Simulation summary

fluorite-type PtSn2 (Fm-3m); LDA; volume 22.1 Å³/atom; vs measured: volume = 22.19 Å³/atom (diffraction)
BaAgGa6 (P4/mmm); PET-OMat-S (machine-learned potential); volume 22.0 Å³/atom
IrO2 (P4_2/mnm, #136), under biaxial strain of -3.6% in the (110) plane; PET-OMAD-S (machine-learned potential); volume 10.0 Å³/atom; vs measured: unstrained IrO2 (P42/mnm): volume = 10.68 Å³/atom (diffraction)
Hg4CdSeTe4 (R3m, #160); vdW-DF-cx; volume 33.8 Å³/atom
In3Ga2As4P (R3m, #160); PBEsol; volume 25.4 Å³/atom
Ti3Au (P4/mmm, #123); EAM (force field) (remark: doubtful: it relaxed to a cell whose proportions differ from the given one's by over 8%); volume 18.0 Å³/atom; vs measured: Ti3Au (Pm-3m): volume = 17.83 Å³/atom (diffraction)
Zn6S2TeSe3 (P1, #1), uniaxially strained by +1.5% along [001]; r2SCAN; volume 22.6 Å³/atom
ScCu4Sn (F-43m, #216); PET-MAD-S 1.6 (machine-learned potential); volume 14.5 Å³/atom